LDA gives an ultrathin sheet of monoclinic zirconium tin selenide ZrSnSe4 in C2/m (1 ML) a work function of 5.97 eV.
r²SCAN gives a (100)-oriented surface of monoclinic intermetallic Au9HgSn2 in C2 (4.4 Å slab) a work function of 4.71 eV.
r²SCAN gives a (11-20)-oriented surface of trigonal tantalum molybdenum nitride TaMoN2 in P3m1 (7.7 Å slab) a work function of 3.83 eV.
PBEsol gives a thin film exposing the (001) face of strontium tin phosphide SrSnP (~9 Å thick, indexed on the ordered crystal's axes, outermost Sn replaced by Pb) a work function of 4.23 eV.
PBEsol predicts that a (110)-oriented surface of cubic intermetallic TiCo in Pm-3m (10.4 Å slab) has a work function of 4.16 eV.
PBE gives a (100) film of MgZn (about 8 Å thick ({11-20} on the underlying hexagonal axes), with Cd for the outermost Mg) a work function of 4.03 eV.
PBE predicts that a (111)-oriented surface of cubic intermetallic PdCd3 in Pm-3m (9.6 Å slab) (remark: doubtful: the k-mesh, or the interpolation on it, may be too coarse) has a work function of 4.38 eV.
LDA gives a (100) film of Zr3Si2 (about 11 Å thick, with C for the outermost Si) a work function of 2.77 eV.
LDA predicts that a (10-10)-oriented surface of 1T-NiTe2 (6.6 Å slab) has a work function of 5.19 eV. When NiTe2 (P-3m1) is measured, the work function is 4.5 eV (single crystal, (0001) face, 300 K, low-energy cutoff in two-photon photoemission).
optB88-vdW gives a (010)-oriented surface of monoclinic intermetallic Ag2CuSn in Pm (20.6 Å slab) a work function of 4.67 eV.
PBE gives the (10-10) surface of CoCu in P-3m1 (8.7 Å film) a work function of 4.74 eV.
SCAN predicts that a (0001)-oriented surface of trigonal Te in P3121 (9.9 Å slab) has a work function of 4.61 eV. As measured, Te (P3121) has a work function of 4.73 eV (thermal work function).
PBEsol gives the (11-20) surface of YGa2 in P6/mmm (8.5 Å film) a work function of 4.17 eV.
rSCAN predicts that a (010) film of CoB (about 11 Å thick) has a work function of 5.21 eV.
PBEsol predicts that a (110)-oriented surface of CsCl-type NiAl (12.2 Å slab) has a work function of 4.85 eV. In experiments on it, the work function is 4.8 eV (single crystal, (110) face).
PBE predicts that the (010) surface of B33 ZrNi in Cmcm (5.0 Å film) has a work function of 3.47 eV.